TiTaCu (P4/nmm) by PET-OMat-S (machine-learned potential) (remark: without LO-TO splitting) -> highest zone-center phonon frequency 245 cm⁻¹
AlB$_{2}$ (P6/mmm), +1% axial strain in the [0001] direction by HISS (remark: without LO-TO splitting) -> highest zone-center phonon frequency 1044 cm⁻¹ [experiment: unstrained AlB2 (hexagonal AlB2-type, P6/mmm): highest zone-centre phonon 980 cm⁻¹ (Raman scattering)]
PtAg$_{5}$ (P-6m2) by EAM (force field) (remark: without LO-TO splitting) -> highest zone-center phonon frequency 170 cm⁻¹
Na2Sc2SeTe3 (C2), on the lattice of Na2Ga2SeTe3 by r2SCAN (remark: without LO-TO splitting) -> highest zone-center phonon frequency 301 cm⁻¹
CuPS$_{3}$ (P4$_{2}$/mnm), +3.6% axial strain in the [001] direction by PBEsol (remark: without LO-TO splitting) -> highest zone-center phonon frequency 554 cm⁻¹
AgIn3Sb2Te2 (P-4m2), +2% biaxial strain in the (001) plane by PBEsol (remark: without LO-TO splitting) -> highest zone-center phonon frequency 172 cm⁻¹
Mg3Zn3SnO8 (C2/m) by r2SCAN (remark: without LO-TO splitting) -> highest zone-center phonon frequency 622 cm⁻¹
Te$_{4}$As$_{3}$PI$_{4}$ (P3m1) by PET-OMat-S+D3(BJ) (machine-learned potential) (remark: without LO-TO splitting) -> highest zone-center phonon frequency 263 cm⁻¹
Pd$_{3}$PtSn$_{4}$ (Pm) by r2SCAN (remark: without LO-TO splitting) -> highest zone-center phonon frequency 188 cm⁻¹
Hg$_{2}$GeSnBi$_{4}$ (I-4) by PBEsol (remark: without LO-TO splitting) -> highest zone-center phonon frequency 175 cm⁻¹
In$_{3}$Al$_{3}$P$_{2}$Sb$_{4}$ (P3m1), at a pressure of 6 GPa by PBEsol (remark: without LO-TO splitting) -> highest zone-center phonon frequency 454 cm⁻¹
LuAl (Pm-3m), -1.6% axial strain in the [001] direction by SevenNet-l3i5 (machine-learned potential) (remark: without LO-TO splitting) -> highest zone-center phonon frequency 238 cm⁻¹
Ge2RuNbO6 (R3) by r2SCAN+rVV10 (remark: without LO-TO splitting) -> highest zone-center phonon frequency 655 cm⁻¹
YNiHgSn$_{2}$ (I-4m2) by SOGGA (remark: without LO-TO splitting) -> highest zone-center phonon frequency 216 cm⁻¹
RbLiZnS$_{2}$ (C2/c) by r2SCAN (remark: without LO-TO splitting) -> highest zone-center phonon frequency 365 cm⁻¹
Sc6In3PN2 (C2/m) by PET-OMat-S (machine-learned potential) (remark: without LO-TO splitting) -> highest zone-center phonon frequency 442 cm⁻¹
SiC (Cmmm), at a pressure of 3 GPa by PBEsol+D3(BJ) (remark: doubtful: the k-mesh, or the interpolation on it, may be too coarse; without LO-TO splitting) -> highest zone-center phonon frequency 1463 cm⁻¹ [experiment: SiC (3-layer polytype, F-43m) at ambient pressure: highest zone-centre phonon 795 cm⁻¹ (Raman)]
Ti2V3C4 (C2/m), at 12 GPa by r2SCAN (remark: without LO-TO splitting) -> highest zone-center phonon frequency 785 cm⁻¹
VGeO4 (I-4), -2% uniaxial strain along [001] by PBEsol (remark: without LO-TO splitting) -> highest zone-center phonon frequency 833 cm⁻¹
Eu$_{2}$PdCuP$_{2}$ (P-6m2), keeping the Ca$_{2}$PdCuP$_{2}$ lattice by PBEsol (remark: without LO-TO splitting) -> highest zone-center phonon frequency 368 cm⁻¹
Sr2OIBr (No. 46), under biaxial strain of +1.5% in the (100) plane by PBEsol (remark: without LO-TO splitting) -> highest zone-center phonon frequency 466 cm⁻¹
YZnPO (R-3m) by HISS (remark: without LO-TO splitting) -> highest zone-center phonon frequency 489 cm⁻¹
V2CSb (P63/mmc) by r2SCAN (remark: without LO-TO splitting) -> highest zone-center phonon frequency 644 cm⁻¹
SrAsH (P2$_{1}$/m) by PET-OMAD-S (machine-learned potential) (remark: without LO-TO splitting) -> highest zone-center phonon frequency 1881 cm⁻¹